{"compound": "TiNbMo2O6", "space_group": "R3", "system": "on the lattice of TiVMo2O6", "method": "r2SCAN meta-GGA", "average DOS within approximately ±0.2 eV of the Fermi level [states/eV per atom]": 0.224, "max. atomic spin moment m_s [Bohr magnetons]": 1.719}
{"compound": "2H-SnS2", "system": "+2.4% shear strain between [1-100] and [11-20]", "method": "DFT-LDA", "calculated min. direct gap [eV]": 1.753, "experimental value": "unstrained SnS2 (CdI2 type (C6), P-3m1): smallest direct gap 2.88 eV (direct transition, optical absorption)"}
{"compound": "Cd3S2Se", "space_group": "R3m", "method": "TASK", "calculated E_g [eV]": 2.25}
{"compound": "PdNi2Al", "space_group": "P4/mmm", "method": "r2SCAN meta-GGA", "average DOS within approximately ±0.2 eV of the Fermi level [states/eV per atom]": 0.627, "average Fermi velocity [10⁵ m/s]": 3.216, "spin polarisation near the Fermi level [%]": -64.96, "Voigt–Reuss–Hill shear modulus [GPa]": 87.61, "E_VRH [GPa]": 228.3, "stiffness matrix element C11 [GPa]": 258.6}
{"compound": "Hf3ZnO", "space_group": "Cmcm", "method": "HSE06 hybrid DFT", "volume [Å³/atom]": 16.4}
{"compound": "AuCd-type MoIr", "method": "DFT (PBEsol)", "volume [Å³/atom]": 14.5, "experimental value": "volume 14.64 Å³/atom (diffraction)"}
{"compound": "TiAl3-type VPt3", "system": "spins ferromagnetic", "method": "DFT (PBEsol)", "calculated E_g [eV]": 0.00}
{"compound": "Ti3Mo5", "space_group": "Im-3m", "method": "TM", "formation energy per atom [eV/atom]": -0.06}
{"compound": "Cd3Be2STe4", "space_group": "Cm", "method": "HSE06 hybrid DFT", "density ρ [g/cm³]": 5.418, "⟨d_NN⟩ [Å]": 2.477, "lattice parameter a [Å]": 14.08, "length of lattice vector b [Å]": 4.236, "unit cell dimension c [Å]": 10.47, "β (conventional cell) [deg]": 118.2}
{"compound": "Pd5Ni", "space_group": "C2/m", "method": "HSE06 hybrid DFT", "remark": "doubtful: the cell isn't fully relaxed", "average DOS within approximately ±0.2 eV of the Fermi level [states/eV per atom]": 0.509, "spin polarisation near the Fermi level [%]": -56.79, "max. atomic spin moment m_s [Bohr magnetons]": 1.569}
{"compound": "Cu2ZnSnS4", "space_group": "I-42m", "system": "+0.75% uniaxial strain along [110]", "method": "r2SCAN meta-GGA", "calculated min. direct gap [eV]": 0.344}
{"compound": "V2Si2O7", "space_group": "Fd-3m", "method": "optB88-vdW", "remark": "doubtful: it includes the strain energy of another functional's geometry", "formation energy per atom [eV/atom]": -2.67}